First-principles data

With SevenNet-0 (machine-learned potential), we obtain for Hg2CuTi-type Ti2CoGe a lowest optical phonon at the zone centre (negative if imaginary) of 17.31 cm⁻¹. With GGA-PBEsol, we obtain for ordered K2PtSe0.5S1.5 (C2) a mean electronic relative permittivity of 5.729 and a long-wavelength refractive index (mean over directions) of 2.393. Calculations on Cd2 Mg1 S2 Se1 (Imm2) with r²SCAN yield an energy of formation of -1.0 eV per atom. With AM05, we obtain for Ca1 Mg1 Se2 (P4/mmm) a hole mass (harmonic mean over directions) of 0.319 m_e and an energy relative to the R-3m structure of 36.81 meV/atom. Calculations on K1 Li2 P1 (Fm-3m) with GGA-PBEsol yield a Young's modulus (Hill average) of 20.42 GPa and a Poisson's ratio (Hill average) of 0.401. Calculations on KNO3-III with TASK yield a calculated band gap of 4.1 eV. Calculations on Cu1 Ga1 Ir1 Pd1 (F-43m) with rev-vdW-DF2 yield a lowest optical phonon at the zone centre (negative if imaginary) of 138.8 cm⁻¹. Calculations on Ba6 S3 Se5 Zr1 (Fmm2) with r²SCAN yield an energy of formation of -2.2 eV per atom. Calculations on Au2ZnSnS4 (I-42m) with N12-SX yield a calculated smallest direct gap of 0.350 eV and a hole mass (harmonic mean over directions) of 0.175 m_e. Calculations on Na2CaCd2Te4 (C2/m) with DD-PBE0 yield a calculated smallest direct gap of 2.077 eV. With GGA-PBEsol, we obtain for CsKAg2Te2 (P-3m1) a mean electron mass of 0.07 electron masses. Calculations on C1 Hf1 Ru1 (P-62m) with PET-OMAD-S (machine-learned potential) yield a volume of 12 Å³ per atom. With AM05+SOC, we obtain for PtAl3 (Pm-3m) an energy of formation of -0.5 eV per atom. Calculations on S1 Zr1 (P4/nmm) (under biaxial strain of +2% in the (001) plane) with PET-MAD-S 1.6 (machine-learned potential) yield a volume of 19 Å³ per atom. Measurements on unstrained S1 Zr1 (P4/nmm) find a volume of 19.88 Å³/atom (diffraction). With GGA-PBEsol, we obtain for ordered Hf0.5Zr1.5Au (P4mm) a lowest optical phonon at the zone centre (negative if imaginary) of 58.98 cm⁻¹. Calculations on Bi1 Cu1 O4 (I-4) with LAK yield a mean electron mass of 0.55 electron masses. With BEEF-vdW, we obtain for H2 Se1 Sr2 (P-3m1) an elastic Debye temperature of 297.2 K. Calculations on Ge1 Hg1 Sr2 (Fm-3m) with r²SCAN yield a Poisson's ratio (Hill average) of 0.209, a longitudinal speed of sound in a polycrystal of 3.428 km/s, a transverse speed of sound in a polycrystal of 2.079 km/s and an elastic Debye temperature of 220.8 K. With DFT-LDA, we obtain for Ag1 In2 (Fm-3m) (with the lattice vectors of CuIn2) a density of states within about 0.2 eV of the Fermi level of 0.297 states/eV per atom and a mean Fermi velocity of 13.29 10⁵ m/s. With r²SCAN+SOC, we obtain for Ge4SnTe5 (Immm) (remark: doubtful: the gap is so narrow that the bands may be crossed or inverted) a calculated smallest direct gap of 0.025 eV. Calculations on Bi1 F6 Hg1 Li1 (P3) with r²SCAN yield an elastic constant C13 of 61.73 GPa, an elastic constant C33 of 134.2 GPa, an elastic constant C44 of 38.51 GPa, a Poisson's ratio (Hill average) of 0.327, a longitudinal speed of sound in a polycrystal of 3.758 km/s and a transverse speed of sound in a polycrystal of 1.905 km/s. Calculations on VAg (P4/nmm) (on the lattice of TiAg) with DFT-LDA (remark: doubtful: the cell isn't fully relaxed) yield a density of states within about 0.2 eV of the Fermi level of 1.316 states/eV per atom, a mean Fermi velocity of 2.478 10⁵ m/s, a spin polarisation near the Fermi level of 21.42 % and a largest spin moment on one atom of 0.660 μB. Calculations on Cu2HgSnS4 (I-42m) (-0.75% biaxial strain in the (001) plane) with HSE yield a calculated band gap of 0.9 eV. Experimentally, unstrained Cu2HgSnS4 (I-42m) has an optical gap of 0.9 eV (at an unstated temperature). Calculations on InGa2Al2As5 (I-4m2) with GGA-PBEsol yield an elastic constant C13 of 50.36 GPa, an elastic constant C33 of 101.4 GPa, an elastic constant C44 of 47.87 GPa, a Poisson's ratio (Hill average) of 0.265, a Vickers hardness (empirical estimate) of 5.652 GPa and a longitudinal speed of sound in a polycrystal of 4.958 km/s. Calculations on GeSi7 (Cm) with GFN1-xTB (tight binding) yield a calculated band gap of 0.4 eV. Calculations on Mo2 Ni1 Ru1 (P4/mmm) with HSE (remark: doubtful: it includes the strain energy of another functional's geometry) yield an energy of formation of 0.0 eV per atom. Calculations on ordered In0.5Al0.5Zn (P4/mmm) with GGA-PBEsol yield a Drude plasma energy (mean over directions) of 11.00 eV, a Drude plasma energy (in the basal plane) of 11.49 eV, a Drude plasma energy (along c) of 9.950 eV, a resistivity times mean free path, ρλ (mean over directions) of 6.325 10⁻¹⁶ Ω m², a resistivity times mean free path, ρλ (in the basal plane) of 5.780 10⁻¹⁶ Ω m² and a resistivity times mean free path, ρλ (along c) of 7.794 10⁻¹⁶ Ω m². Calculations on CaSc2Rh3 (P4/mmm) (on the lattice of CaSc2Pt3) with HSE yield a density of states within about 0.2 eV of the Fermi level of 0.326 states/eV per atom. Calculations on Pd5Sn (R32) with DFT-LDA yield a density of states within about 0.2 eV of the Fermi level of 0.661 states/eV per atom. Calculations on La1 N1 P1 Zn1 (R3m) with r²SCAN yield a resistivity at 300 K of 78 μΩ cm. With GGA-PBEsol, we obtain for La1 Rh2 Zn3 (P6/mmm) (remark: without LO-TO splitting) a top optical phonon of 248 cm⁻¹. With vdW-DF3-opt2, we obtain for Ag1 Hf1 Sc2 (P4/mmm) (remark: doubtful) a density of states within about 0.2 eV of the Fermi level of 1.042 states/eV per atom and a mean Fermi velocity of 2.789 10⁵ m/s.